How well do first-principles methods describe C19H18O (C2)?

### Volume
| source | value | notes |
|---|---|---|
| expt. | 9.56 Å³/atom | 296 K, diffraction |
| r²SCAN+rVV10 | 8.78 Å³/atom | calculated |